Calculated properties

Task: estimate the PBE+D3(BJ) result for an AlInB2Sb4(010) slab (Cm, no. 8) (6.1 Å film).
Answer: CBM depth below vacuum 3.88 eV

Task: estimate the PBEsol result for a hcp silver(0001) slab (P6_3/mmc, no. 194) (11.7 Å film).
Answer: surface energy per unit area 1.01 J/m²
In the lab, Ag (Fm-3m) shows a mean surface energy of 1.14 J/m² (crystal-vapour).

Q: What does r2SCAN give for a slab model of the (001) surface of ThN (thorium mononitride) (about 13 Å thick, with Hf for the outermost Th) (remark: doubtful)?
A: The work function is 2.57 eV.

Q: What does HSE06@PBE give for a PtK2S2(010) slab (Immm, no. 71) (10.3 Å film)?
A: The CBM depth below vacuum is 3.49 eV.

Q: What does MACE-MPA-0 (machine-learned potential) give for an In2AsP(11-20) slab (P3m1, no. 156) (6.3 Å film)?
A: The surface energy per unit area is 0.47 J/m².

Q: What does r2SCAN give for the point defect Vac_Sb^× in half-Heusler MnNiSb (F-43m, no. 216) (24-atom cell, from the pure elements) (remark: doubtful: it includes the strain energy of another functional's geometry)?
A: The defect formation enthalpy ΔH_f is 3.98 eV.

Task: estimate the LDA+U result for a two-dimensional (2D) nanosheet of CuSnO2 (P4mm, no. 99) (2 layers) (remark: doubtful).
Answer: work function 5.49 eV

Task: estimate the PBE result for a MnMo(100) slab (Cmmm, no. 65) (9.3 Å film).
Answer: average nearest-neighbor distance ⟨d_NN⟩ 2.549 Å, film thickness t from the outermost nuclear positions 8.014 Å and min. internuclear distance 2.462 Å

Q: What does PBEsol give for Br substituting for Te in NiAs-type CrTe (P63/mmc) (8.33% Br)?
A: The density of states within about 0.4 eV of the Fermi energy is 0.662 states/eV per atom, the spin polarization near E_F is 36.23 %, the net spin magnetic moment per cell is 43.3 μ_B and the maximum atom-resolved spin moment is 3.421 μ_B.

Q: What does PBEsol give for NbTaSc2O8 (P1, no. 1)?
A: The theoretical density is 6.355 g cm⁻³, the average nearest-neighbor distance ⟨d_NN⟩ is 1.988 Å, the lattice parameter a is 4.996 Å, the length of lattice vector b is 5.070 Å, the unit-cell edge length c is 5.140 Å and the average distance from Ta to its 7 nearest neighbors is 2.057 Å.

Task: estimate the HSE06@PBE result for a ferroelectric lithium niobate(11-20) slab (5.2 Å film).
Answer: calculated direct band gap 5.402 eV
In experiments on bulk LiNbO3 (R3c), the smallest direct gap is 4.12 eV (optical absorption).

Q: What does r2SCAN give for the point defect Ge_P (8-fold site) in AlLiK8P4 (C2/m, no. 12) (25% Ge)?
A: The net spin magnetic moment per cell is 1.027 μ_B and the maximum atom-resolved spin moment is 0.340 μ_B.

Task: estimate the revPBE+D3(BJ) result for B2AsSb (R3m, no. 160).
Answer: calculated largest E_g near the Fermi energy 0.850 eV and calculated occupied-unoccupied gap 0.850 eV

Task: estimate the PBEsol result for a slab model of the (110) surface of EuO (europium monoxide) (about 9 Å thick, with Ce for the outermost Eu).
Answer: average nearest-neighbor distance ⟨d_NN⟩ 2.396 Å, z_max − z_min of the atomic positions 6.977 Å and distance from a substituted site to the nearest host atom in the film 2.404 Å

Task: estimate the PBEsol result for Hg4SeS3 (P-43m, no. 215).
Answer: theoretical density 7.716 g cm⁻³, average nearest-neighbor distance ⟨d_NN⟩ 2.565 Å, lattice parameter a 5.947 Å, average distance from S to its 4 nearest neighbors 2.555 Å and average distance from Se to its 4 nearest neighbors 2.639 Å

Q: What does PBE give for the point defect Zn_Li in LiNaN2O6 (R-3, no. 148) (1 in 4)?
A: The substitutional energy is 3.15 eV.